[PBE] Fe1 I2, two-dimensional (2D) nanosheet, +0.5% biaxial strain in its plane (remark: not the ground state): density of electronic states g(E) within roughly 0.2 eV on either side of the Fermi level = 1.111 states/eV per atom, spin polarisation of the electronic states near the Fermi level = -99.98 %, maximum spin magnetic moment on a single atom = 3.459 μ_B, E_strain = 0.515 meV per atom, mean in-plane 2D stress (positive = tensile) = 0.210 N/m
[AM05] Y1 Zn5 in P6/mmm: density of electronic states g(E) within roughly 0.2 eV on either side of the Fermi level = 0.312 states/eV per atom
[r²SCAN+rVV10] Ge1 Ni1 Pt1 in I-4m2: density of electronic states g(E) within roughly 0.2 eV on either side of the Fermi level = 0.298 states/eV per atom, average electron speed at the Fermi level = 8.872 10⁵ m/s
[RPBE+D3] Au in Im-3m: density of electronic states g(E) within roughly 0.2 eV on either side of the Fermi level = 0.296 states/eV per atom, average electron speed at the Fermi level = 13.63 10⁵ m/s, shear modulus (VRH average) = 19.22 GPa, VRH-averaged elastic modulus E = 54.70 GPa, structural energy difference ΔE relative to the fcc phase = -24.21 meV per atom, Poisson's ratio ν_H in the Hill approximation = 0.423 [measured: Au (Fm-3m): Young's modulus 80 GPa; Au (fcc, Fm-3m): shear modulus 28 GPa (polycrystal), Poisson's ratio 0.42]
[r²SCAN] Ni in Fm-3m: density of electronic states g(E) within roughly 0.2 eV on either side of the Fermi level = 1.220 states/eV per atom, average electron speed at the Fermi level = 3.574 10⁵ m/s, spin polarisation of the electronic states near the Fermi level = -76.84 %, maximum spin magnetic moment on a single atom = 0.821 μ_B [measured: ordered moment 0.62 μB (for Ni, neutron scattering)]
[r²SCAN] S2 Ta1, two-dimensional (2D) nanosheet: density of electronic states g(E) within roughly 0.2 eV on either side of the Fermi level = 0.510 states/eV per atom
[rev-vdW-DF2] ScB2N3 in Fmm2, on the lattice of AlB2N3: density of electronic states g(E) within roughly 0.2 eV on either side of the Fermi level = 0.201 states/eV per atom
[PBE] K1 Nb2 O6 Sc1 in P4/mmm: density of electronic states g(E) within roughly 0.2 eV on either side of the Fermi level = 0.512 states/eV per atom
[PBEsol] Cu2 Pt1 in P-3m1, on the lattice of PtNi2: density of electronic states g(E) within roughly 0.2 eV on either side of the Fermi level = 0.358 states/eV per atom, average electron speed at the Fermi level = 8.242 10⁵ m/s
[PBEsol] Mo1 N1 Ti1 in I-4m2, +1% uniaxial strain along [001]: density of electronic states g(E) within roughly 0.2 eV on either side of the Fermi level = 0.579 states/eV per atom, E_strain = 0.762 meV per atom, stress along the uniaxial loading direction (positive for tension) = 1.976 GPa
[r²SCAN] Au1 In1 Se1 in P4/mmm (remark: doubtful): density of electronic states g(E) within roughly 0.2 eV on either side of the Fermi level = 0.461 states/eV per atom, average electron speed at the Fermi level = 6.632 10⁵ m/s
[PBEsol] Pb2 W1 in P6_222: density of electronic states g(E) within roughly 0.2 eV on either side of the Fermi level = 0.627 states/eV per atom, shear modulus (VRH average) = 38.24 GPa, VRH-averaged elastic modulus E = 102.7 GPa, C11 = 145.8 GPa, C12 = 73.38 GPa, C13 = 89.92 GPa
[PBEsol] Sn3P2S3 in P-62m: density of electronic states g(E) within roughly 0.2 eV on either side of the Fermi level = 0.514 states/eV per atom
[optB88-vdW] In1 Sc1 Se1 Te2 in P2/m: density of electronic states g(E) within roughly 0.2 eV on either side of the Fermi level = 0.489 states/eV per atom
[WC] S5 V2 in I4/mmm: density of electronic states g(E) within roughly 0.2 eV on either side of the Fermi level = 0.649 states/eV per atom
[WC] Sn3Sb2 in Pn-3m, +2% biaxial strain in the (001) plane (remark: doubtful: the k-mesh, or the interpolation on it, may be too coarse): density of electronic states g(E) within roughly 0.2 eV on either side of the Fermi level = 0.342 states/eV per atom